Simulation summary

| crystal | space group | system | functional | remark | highest optical phonon frequency at Γ [1/cm] | experiment |
|---|---|---|---|---|---|---|
| YNbN2 | P63/mmc | - | PBEsol | without LO-TO splitting | 664 | - |
| cubic zinc sulfide | - | +2% uniaxial strain along [110] | PBEsol | without LO-TO splitting | 279 | unstrained ZnS (F-43m): highest zone-centre phonon = 277.5 cm⁻¹ (16 K, Raman scattering) |
| D022 Ni3V | I4/mmm | +1.6% uniaxial strain along [001] | HSE06 | without LO-TO splitting | 289 | - |
| AlFe2Si | P4/mmm | -1.2% biaxial strain in the (100) plane | MACE-MPA-0 (machine-learned potential) | without LO-TO splitting | 355 | - |
| PdCuZn | I4mm | on the lattice of PdAuZn | PBEsol | without LO-TO splitting | 152 | - |
| YGe3 | Cmcm | +2.4% biaxial strain in the (010) plane | MACE-MPA-0 (machine-learned potential) | without LO-TO splitting | 189 | - |
| Mg2SrH6 | P-31m | - | PBEsol | without LO-TO splitting | 1321 | - |
| Na6K3As2P | Immm | -3% biaxial strain in the (010) plane | PET-OMat-S (machine-learned potential) | without LO-TO splitting | 202 | - |
| stannite CZTS | - | +1.5% uniaxial strain along [100] | N12 | without LO-TO splitting | 348 | unstrained Cu2ZnSnS4 (I-4): highest zone-centre phonon = 352 cm⁻¹ (single crystal, polarised Raman scattering) |
| KNaTl2Cl4 | P2/m | - | MACE-MPA-0 (machine-learned potential) | without LO-TO splitting | 158 | - |
| Si2CN4 | Aea2 | -1.2% uniaxial strain along [100] | r2SCAN | without LO-TO splitting | 2335 | - |
| LiO2Cl | Cmcm | - | BEEF-vdW | without LO-TO splitting | 794 | - |
| AlAuS2 | P3m1 | - | PBEsol | without LO-TO splitting | 455 | - |
| Au2PdBa | R-3m | - | r2SCAN | without LO-TO splitting | 167 | - |
| ZrSc2CaO6 | R3 | +2.4% shear strain between [11-20] and [0001] | r2SCAN | without LO-TO splitting | 661 | - |
| Sr2Bi2O7 | Imma | -0.5% biaxial strain in the (010) plane | r2SCAN | without LO-TO splitting | 688 | - |